DFT results

Within PET-MAD-S 1.6 (machine-learned potential), trigonal barium silicide [P-3m1] is found to have a volume of 25 Å³/atom. Measurements on BaSi2 (P-3m1) find a volume of 25.20 Å³/atom (diffraction). Within r2SCAN+rVV10, Rb2KTeH [P4/mmm] is found to have a volume of 33 Å³/atom.